1. SnHf3O8 (P1): r²SCAN mean linear thermal expansion at 300 K in the full quasi-harmonic approximation by r2SCAN 5.6 10⁻⁶/K, share of the positive part of the expansion at 300 K that modes with a negative Grüneisen parameter cancel, by r2SCAN 0.00 %, lowest thermal expansion in any direction at 300 K by r2SCAN -2.1 10⁻⁶/K, highest thermal expansion in any direction at 300 K by r2SCAN 16.7 10⁻⁶/K, thermal expansion along the least expanding axis at 300 K by r2SCAN -2.1 10⁻⁶/K; vs experimental value: SnHf3O8 (alloy, Pbcn): linear thermal expansion coefficient = 4 10⁻⁶/K (303 to 1073 K, approximate mean over 30 to 800 degC)
2. MnSe2O6 (P21/c): r²SCAN mean linear thermal expansion at 300 K in the full quasi-harmonic approximation by r2SCAN 9.5 10⁻⁶/K, share of the positive part of the expansion at 300 K that modes with a negative Grüneisen parameter cancel, by r2SCAN 3 %